HISS gives the Ti-Sn compound Ti2Sn (P63/mmc, No. 194) an atomic volume of 18 Å³ per atom. In the lab, Ti2Sn (P63/mmc) shows a volume of 17.81 Å³/atom (diffraction).

DFT (PBEsol) predicts that the hafnium niobium silicide Hf2NbSi (P4/mmm, No. 123) has a formation enthalpy of -0.4 eV per atom.

hybrid DFT (HSE06) predicts that ordered BeSn0.5Si0.5P2 (I-4, No. 82) (+2% biaxial strain in the (001) plane) has a calculated bandgap energy of 1.8 eV.

DFT (PBEsol) gives 3R-GaCuO2 (+0.5% biaxial strain in the (10-10) plane) an atomic volume of 11 Å³ per atom. Experimentally, unstrained GaCuO2 (R-3m) has a volume of 11.32 Å³/atom (diffraction).

DFT (r2SCAN) gives ordered YAl0.5In0.5O3 (Cm, No. 8) (-3% biaxial strain in the (100) plane, other dimensions held) a minimum optical phonon frequency ω_min at the Γ point (imaginary modes negative) of 90.34 1/cm.

r2SCAN+D3(BJ)-ATM gives the Hf-In compound HfIn6 (Fm-3m, No. 225) an atomic volume of 25 Å³ per atom.

r2SCAN+SOC predicts that the Y-Pd-Au compound YPdAu4 (F-43m, No. 216) has a formation enthalpy of -0.5 eV per atom.

r2SCAN0 predicts that orthorhombic LaInO3 (Pnma) (-2.25% uniaxial strain along [100]) has a calculated min. direct gap of 5.661 eV, an E(ε) − E(0) of 3.774 meV/atom and a uniaxial normal stress (compression negative) of -3.853 GPa.

r2SCAN+D3(BJ)-ATM gives Cu2GeS2Se (Imm2, No. 44) (-1% biaxial strain in the (001) plane) an atomic volume of 19 Å³ per atom.

DFT (r2SCAN) gives MgCu2Ga (Fm-3m) a calculated bandgap energy of 0.0 eV.

hybrid DFT (HSE06) predicts that AlGa3NP3 (Pmm2, No. 25) has a formation enthalpy of -0.4 eV per atom.

hybrid DFT (HSE06) gives ordered Si2.5Ge0.5P4 (R-3m, No. 166) a calculated bandgap energy of 0.0 eV.

GW (G₀W₀@r2SCAN) predicts that CdCu2SiS2Se2 (Fmm2, No. 42) (at 1 GPa) has a calculated min. direct gap of 1.485 eV.

MN15-L predicts that KAgH3 (I4/mmm) has a conduction-band effective mass of 0.29 m_0.

rVV10 predicts that the tantalum tungsten molybdenum sulfide TaWMo2S8 (P3m1, No. 156) (+0.5% biaxial strain in the (0001) plane) has a minimum optical phonon frequency ω_min at the Γ point (imaginary modes negative) of 16.51 1/cm.

DFT (r2SCAN) predicts that BaSbH (R3m, No. 160) has an atomic volume of 31 Å³ per atom.

DFT (r2SCAN) gives ordered YTe0.75Se1.25 (Fmm2, No. 42) (remark: doubtful: the cell and its end members may not have kept one structure) an excess enthalpy over a mechanical mixture of P4/nmm YTe2 and P4/nmm YSe2 of 33.39 meV/atom.

DFT (PBEsol) predicts that the lithium magnesium hafnium selenide Li2MgHfSe4 (P2/m, No. 10) has a S-wave velocity of the polycrystalline material of 2.365 km/s and a Debye temperature from elastic wave velocities of 288.2 K.

DFT (PBEsol) gives the palladium silicide PdSi (Cmcm, No. 63) an atomic volume of 15 Å³ per atom. In the lab, PdSi (Pnma) shows a volume of 14.51 Å³/atom (diffraction).

DFT-LDA predicts that HgZn2PbSe2Te2 (Cm, No. 8) has a minimum optical phonon frequency ω_min at the Γ point (imaginary modes negative) of 22.41 1/cm.

HISS predicts that Sn5SSe3Te (I4mm) (on the lattice of Pb5SSe3Te) has a calculated min. direct gap of 0.552 eV.

PBEsol+DMFT predicts that the manganese tin sulfide Mn2SnS4 (Cmmm, No. 65) (+2.25% shear strain between [010] and [100]) has a highest long-lived on-site d-electron moment in the paramagnetic (PM) phase of 4.779 Bohr magnetons and a max. instantaneous d moment of 4.801 Bohr magnetons.

DFT (r2SCAN) gives the lithium niobium oxide Li3NbO4 (I4/mmm, No. 139) an a of 4.106 angstrom, a c of 8.421 angstrom, a density of 4.157 g/cm^3, an average nearest-neighbor distance of 2.002 angstrom, a shortest O–neighbor distance in the first coordination shell of 1.911 angstrom and a largest O–ligand distance in the first coordination shell of 2.300 angstrom.

DFT (r2SCAN) gives KAlSiO4 (I-4) an a of 5.326 angstrom, a c of 7.598 angstrom, a density of 2.437 g/cm^3 and an average nearest-neighbor distance of 1.804 angstrom. Experimentally, KAlSiO4 (kaliophilite) has a density of 2.65 g/cm³ (X-ray density).

hybrid DFT (HSE06) gives Pt2VS3Se3 (P3m1, No. 156) a N(E) within ~0.2 eV of E_F of 0.216 states/eV per atom, a spin polarisation near the Fermi level of 36.80 % and a maximum site-projected spin moment of 1.823 Bohr magnetons.

DD-r2SCANH gives LiIrS2 (P63/mmc) a calculated bandgap energy of 1.7 eV.

DFT (PBEsol) predicts that the Al-Au compound AlAu (P-6m2, No. 187) (3 + 3 superlattice) has a resistivity ρ at 300 K of 10 micro-ohm cm. In experiments on AlAu (monoclinic B31, P21/m), the resistivity is 12.4 μΩ cm.

DFT (PBEsol) gives Ga4CdP4Se (R3m, No. 160) (-1% uniaxial strain along [0001]) a calculated bandgap energy of 1.2 eV.

GFN1-xTB (tight binding) gives ordered Sn0.125Si0.875 (P-4m2, No. 115) (+1% biaxial strain in the (001) plane) a calculated bandgap energy of 0.2 eV.

MACE-MPA-0 (machine-learned potential) predicts that the sodium cadmium hydride Na3CdH5 (I4/mcm, No. 140) has a minimum optical phonon frequency ω_min at the Γ point (imaginary modes negative) of -247.4 1/cm.

DFT (PBEsol) predicts that chalcopyrite CuBSe2 (-3% uniaxial strain along [001]) has an E(ε) − E(0) of 3.946 meV/atom and a uniaxial normal stress (compression negative) of -2.430 GPa.

DFT (PBEsol) predicts that the gold lanthanum oxide AuLaO2 (R-3m, No. 166) has a bulk elastic modulus of 107 GPa.